We ran DFT (r2SCAN) on tetragonal MnMg3N2O (P4/mmm) and found that its total magnetic moment per atom is 0.45 μ_B/atom.
When orthorhombic PdNiRh4Mn2 (Cmmm) (lattice parameters set to Ti2Rh4NiPd values) is calculated with DFT (r2SCAN), the density of states within about 0.2 eV of the Fermi energy is 1.244 states/eV per atom, the spin polarization near EF is 30.91 % and the largest local magnetic moment (spin contribution) is 3.737 μ_B.
When Ni2S3 (R-3) is calculated with r2SCAN+rVV10, the mean atomic volume is 14.9 Å³/atom.
When E-phase NiTiSi (uniaxial strain ∥ [100]: +2%, transverse dimensions constant) is calculated with DFT (PBEsol), the density of states within about 0.4 eV of the Fermi energy is 0.545 states/eV per atom, the E(ε) − E(0) is 4.384 meV atom⁻¹ and the uniaxial stress (tension positive) is 5.756 GPa.
In the lab, BaBi2Nb2O9 (I4/mmm) shows a band gap of 3.3 eV (powder, UV-visible absorption edge). When BaBi2Nb2O9 (I4/mmm) is calculated with DD-RSH-CAM, the calculated energy gap is 3.59 eV.
When RbK2Cu3P2 (R-3m) (+2.25% uniaxial strain along [11-20]) is calculated with hybrid DFT (HSE06), the mean atomic volume is 24.7 Å³/atom.
When PtIrNi (P3m1) is calculated with PBEsol+DMFT, the highest long-lived on-site d-electron moment in the paramagnetic (PM) phase is 0.336 μ_B, the maximum short-time (τ = 0) d-shell moment is 1.063 μ_B and the quasiparticle mass enhancement factor m*/mb is 1.367.
When Ge6SSe4Te (Cm) (at 4.5 GPa) is calculated with DFT (r2SCAN), the lattice parameter a is 20.10 Å, the b is 3.892 Å, the c lattice constant is 7.018 Å, the D_calc is 5.836 g/cm3 and the average nearest-neighbor distance ⟨dNN⟩ is 2.581 Å.